Task: estimate the GGA-PBEsol result for Sr2FeWO6 [Fm-3m].
Answer: V/N 12.3 Å³/atom
Measurements on Sr2FeWO6 (P21/c) find a volume of 12.57 Å³/atom (diffraction).

Q: What does GGA-PBE give for BaLaGaO<sub>4</sub> [I4mm] (-3% axial strain in the [001] direction)?
A: The V/N is 14.5 Å³/atom.
Experiment gives unstrained BaLaGaO4 (P212121) a volume of 15.42 Å³/atom (diffraction).

Task: estimate the LDA result for Ni<sub>3</sub>ZnC [Pm-3m].
Answer: V/N 10.0 Å³/atom

Task: estimate the optB86b-vdW result for Zn<sub>2</sub>PbSn [Pm] (-2% (001) biaxial strain).
Answer: V/N 22.0 Å³/atom

Task: estimate the GGA-PBEsol result for Li<sub>2</sub>PdS<sub>2</sub> [Immm].
Answer: V/N 17.8 Å³/atom

Task: estimate the GGA-PBE result for rhombohedral cesium trichlorogermanate [R3m] (-0.75% (0001) biaxial strain).
Answer: V/N 33.4 Å³/atom

Task: estimate the r2SCAN+D3(BJ) result for WAsI [Pm] (-4.5% (001) biaxial strain).
Answer: V/N 21.9 Å³/atom

Task: estimate the GGA-PBE result for ordered Sn<sub>0.5</sub>Si<sub>0.5</sub>O<sub>2</sub> [Cmmm] (+0.75% (001) biaxial strain).
Answer: V/N 10.3 Å³/atom

Q: What does r²SCAN give for Y2AlSi2 [Immm] (-0.75% biaxial strain in the (001) plane)?
A: The V/N is 20.1 Å³/atom.
In the lab, unstrained Y2AlSi2 (Immm) shows a volume of 20.17 Å³/atom (diffraction).

Task: estimate the GFN1-xTB (tight binding) result for B<sub>2</sub>NP [P-6m2] (remark: doubtful: it relaxed to a cell whose proportions differ from the given one's by over 8%).
Answer: V/N 13.0 Å³/atom

Task: estimate the CHGNet 0.3.0 (machine-learned potential) result for L12 scandium trialuminide.
Answer: V/N 17.4 Å³/atom

Task: estimate the GGA-PBEsol result for Na<sub>4</sub>RuIrO<sub>6</sub> [C2] (+0.5% axial strain in the [100] direction).
Answer: V/N 11.2 Å³/atom